Computed values

Crystal, Symmetry, Case, expt., Theory, Remark, Result
cubic silver orthomolybdate, -, -, "volume = 14.45 Å³/atom (298 K, diffraction)", LAK, -, average volume per atom 15 Å3/atom
dilithium oxide, Fm-3m, -, a = 4.628 Å (antifluorite), DFT (PBE), -, a 4.629 angstrom
As1 Rb3 S11 Ta2, Cc, -, "optical gap = 2.21 eV (powder, electronic absorption spectroscopy)", "HSE06, corrected for spin-orbit coupling", -, calculated direct gap E_g^dir 2.89 eV
Mo1 O7 Se1 Zn2, P2_1, -, -, BEEF-vdW, -, a 5.204 angstrom; lattice parameter b 8.874 angstrom; c 7.446 angstrom; interaxial angle β 97.60 deg
rock-salt thulium(II) telluride, Fm-3m, 4f electrons treated as valence, zone-centre TO phonon = 115 cm⁻¹ (IR reflectivity), r2SCAN+rVV10, without LO-TO splitting, top zone-centre optical mode 134 1/cm
413 MAX phase AlTi4N3, -, -, "highest zone-centre phonon = 596 cm⁻¹ (highest Raman-active mode, E1g, Raman spectroscopy)", DFT (PBEsol), without LO-TO splitting, top zone-centre optical mode 621 1/cm
HoRh2, Fd-3m, -, a = 7.426 Å (C15 Cu2Mg type), HSE06+D3, -, a 7.333 angstrom
Ca2CuO3, Immm, -, "Debye temperature = 521 K (single crystal, calorimetric, heat capacity)", SCAN, -, longitudinal wave velocity v_l 7.20 km/s; speed of sound (shear) 4.09 km/s; Debye temperature (Θ_D) 574 K
Na3Li(SO4)2·6H2O, R3c, -, -, vdW-DF3-opt2, -, incompressibility 34 GPa
Cu2 Y1, Imma, -, -, DFT (PBEsol), -, formation enthalpy -0.3 eV per atom
caesium silver bismuth chloride double perovskite, Fm-3m, -, -, B3LYP, -, calculated direct gap E_g^dir 4.23 eV
magnesite (MgCO3), R-3c, on the r2SCAN+D4 structure, -, r2SCAN meta-GGA, -, electronic contribution to the dielectric constant 2.67
LiAlSi2O6, C2/c, -, -, r2SCAN meta-GGA, -, cohesive energy 6.18 eV per atom
aluminium antimonide, F-43m, -, band gap = 1.6 eV (300 K), r2SCAN-L, -, calculated bandgap 1.5 eV
B1 strontium monoselenide, -, -, formation enthalpy = -385.8 kJ/mol (298 K), vdW-DF3-opt2, -, formation enthalpy -2.1 eV per atom
praseodymium orthoaluminate, R-3c, -, -, vdW-DF2, 4f levels left out, calculated direct gap E_g^dir 4.21 eV